hexagonal CdRbP (P6_3/mmc) by HSEsol → V/N 29.2 Å^3/atom
monoclinic Li2Si2O5 (C2) by DFT (r2SCAN) → V/N 11.8 Å^3/atom; vs measured: Li2Si2O5 (Ccc2): volume = 11.23 Å³/atom (293 K, diffraction)
monoclinic BiLaSb4 (P2_1/m) by DFT (r2SCAN) → V/N 32.6 Å^3/atom
trigonal WCrBr6 (P-31m) by r2SCAN+rVV10 → V/N 28.1 Å^3/atom
triclinic AlGaSi2O6 (P1) by DFT (r2SCAN) → V/N 14.7 Å^3/atom
RbCuBrCl2 (I4/mcm) by r2SCAN+rVV10 → V/N 25.2 Å^3/atom
MnThNb2O8 (C2) by r2SCAN+U → V/N 12.5 Å^3/atom
MnVO3F3 (R3) by r2SCAN+U → V/N 11.0 Å^3/atom
Y2ScB4N (R3m) by DFT (r2SCAN) → V/N 11.9 Å^3/atom
trigonal TiRb2F6 (P-3m1) by DFT (r2SCAN) → V/N 16.0 Å^3/atom
tetragonal LaSr2NaSe4 (I4/mmm) by DFT (r2SCAN) → V/N 29.7 Å^3/atom
hexagonal Re7B3 (P6_3mc) by DFT (PBEsol) → V/N 11.8 Å^3/atom
YMg3Pt3Sn2 (Amm2) by DFT (PBE) → V/N 20.5 Å^3/atom
FeRuI6 (P-31m) by r2SCAN+U → V/N 37.8 Å^3/atom
Li2FeO3 (Cc) by hybrid DFT (HSE06) → V/N 8.4 Å^3/atom
cubic NiMnLiSi (F-43m) by DFT (r2SCAN) → V/N 11.8 Å^3/atom
tetragonal Pb3Ba5 (I4/mcm) by DFT (r2SCAN) → V/N 45.4 Å^3/atom
hexagonal CuTe (P-6m2) by hybrid DFT (HSE06) → V/N 26.0 Å^3/atom; vs measured: CuTe (Pmmn): volume = 22.45 Å³/atom (diffraction)
trigonal TlC19F5 (P3) by r2SCAN+rVV10 → V/N 10.8 Å^3/atom
ScIn2 (Cmmm) by DFT (r2SCAN) → V/N 22.6 Å^3/atom
Ta3SI7 (P63mc) by r2SCAN+rVV10 → V/N 30.5 Å^3/atom
rhombohedral Tl2Pd3TeS (R3m) by DFT (r2SCAN) → V/N 21.7 Å^3/atom
orthorhombic RhLuGe (Pnma) by DFT (PBEsol) → V/N 17.4 Å^3/atom; vs measured: volume = 17.73 Å³/atom (diffraction)
Cu4Mn3O8 (I4/mmm) by r2SCAN+U → V/N 12.9 Å^3/atom